Simulation summary

Calculations on GeTiO4 in No. 109 with GGA-PBE yield a volume of 10 Å³ per atom.
Calculations on ThAu2 in P6/mmm with rVV10 yield a volume of 24 Å³ per atom. In experiments on it, the volume is 22.25 Å³/atom (diffraction).
Calculations on 211 MAX phase Zr2AlC with PET-MAD-S 1.6 (machine-learned potential) yield a volume of 17 Å³ per atom.
Calculations on wurtzite magnesium oxide in No. 186 ((11-20)-plane biaxial strain: -1.5%) with vdW-DF yield a volume of 12 Å³ per atom. Measurements on unstrained MgO (Fm-3m) find a volume of 9.28 Å³/atom (77 K, diffraction).
With Stillinger-Weber (force field), we obtain for zinc-blende ZnTe a volume of 28 Å³ per atom. As measured, it has a volume of 28.22 Å³/atom (diffraction).
With r2SCAN meta-GGA, we obtain for Nb2RuCu in No. 123 (-1% [001] uniaxial strain) a volume of 15 Å³ per atom.
With PW91, we obtain for InGa2N2As in No. 156 a volume of 17 Å³ per atom.
Calculations on Cd2SeTe in No. 156 (-3% [1-100] uniaxial strain) with GGA-PBEsol yield a volume of 31 Å³ per atom.
Calculations on Al2NP in No. 166 with GGA-PBEsol yield a volume of 12 Å³ per atom.
Calculations on copper(II) chloride (CuCl2) in No. 123 with PBEsol+D3(BJ) yield a volume of 23 Å³ per atom. In the lab, CuCl2 (C2/m) shows a volume of 21.92 Å³/atom (diffraction).
With MACE-MPA-0 (machine-learned potential), we obtain for LiTaO3 in Cmcm a volume of 15 Å³ per atom. When LiTaO3 (R3c) is measured, the volume is 10.56 Å³/atom (diffraction).
Calculations on β-indium monoselenide in No. 194 (P = 1 GPa) with MACE-MPA-0+D3(BJ) (machine-learned potential) yield a volume of 29 Å³ per atom.